Computed values

triclinic Ni4RuCo3Si4 in P-1, #2, +1% biaxial strain in the (100) plane | MACE-MPA-0 (machine-learned potential) | average volume per atom: 11.3 Å^3/atom
GaFeTa2O8 in Cm | MACE-MPA-0 (machine-learned potential) | VRH shear modulus G: 59.89 GPa | Hill-averaged Young's modulus: 160.2 GPa | polycrystalline Poisson's ratio ν (Hill average): 0.338 | longitudinal sound velocity vl (polycrystalline): 6.129 km/s | polycrystalline transverse sound velocity: 3.033 km/s | Debye characteristic temperature from elastic data: 430.2 K
triclinic Hg3GeO4 in P1, #1, -1.5% biaxial strain in the (100) plane | HSE06+D3(BJ) | calculated Eg (direct): 3.161 eV
orthorhombic Hf2CN in Pmm2, #25 | PBEsol | N(E) within ~0.4 eV of EF: 0.201 states/eV per atom
monoclinic Ni3Te4 in C2/m, #12 | PET-OMat-S (machine-learned potential) | ΔEf: -0.21 eV per atom
wolframite-type MgWO4 in P2/c, -1.5% uniaxial strain along [010] | HSE06 | calculated Eg (direct): 5.040 eV | strain energy: 1.435 meV atom⁻¹ | uniaxial stress (+ tensile, − compressive): -2.744 GPa [lab value: unstrained MgWO4 (wolframite, monoclinic, P2/c): band gap 4.06 eV]
monoclinic K2MgSiTeSe3 in Cm, #8, on the lattice of MgTl2SiTeSe3 | PBEsol | median ħω of optical transitions: 5.361 eV
orthorhombic PbCu2Te3 in Imm2, #44 | r²SCAN | average volume per atom: 29.8 Å^3/atom
NaLiWO4 in I-4, on the lattice of NaLiCrO4 | evGW0@r2SCAN | calculated Eg (direct): 8.313 eV
orthorhombic PbK2I4 in Imma, #74 | PET-OMat-S (machine-learned potential) | compression modulus: 13 GPa
monoclinic C4H3Cl2NS in P21/c, #14 | r2SCAN+D3(BJ) | minimum first-shell coordination distance d_min of N: 1.296 Å | longest N bond length in the first coordination shell: 1.368 Å
monoclinic Zr2Hf3N4 in C2/m, #12, -1.2% biaxial strain in the (001) plane | r²SCAN | a: 10.46 Å | b lattice parameter: 3.160 Å | lattice parameter c: 7.963 Å | ρ_calc: 11.12 g/cc | mean NN distance: 2.216 Å | minimum first-shell coordination distance d_min of N: 2.196 Å
monoclinic SnZnAl2N4 in Pm, #6 | PBEsol | compression modulus: 172 GPa
tetragonal NpAsTe in P4/nmm, #129, +1% uniaxial strain along [001] | HSE06 | N(E) within ~0.2 eV of EF: 0.645 states/eV per atom | spin polarisation near the Fermi level: 78.48 % | maximum atom-resolved spin moment: 3.340 Bohr magnetons
monoclinic Cu5Al in P2/m, #10 | LDA (remark: doubtful: it includes the strain energy of another functional's geometry) | ΔEf: -0.09 eV per atom
spinel ZnGa2O4 in Fd-3m, +0.5% biaxial strain in the (001) plane | r²SCAN (remark: doubtful) | hole conductivity effective mass (directional harmonic mean): 1.604 m_0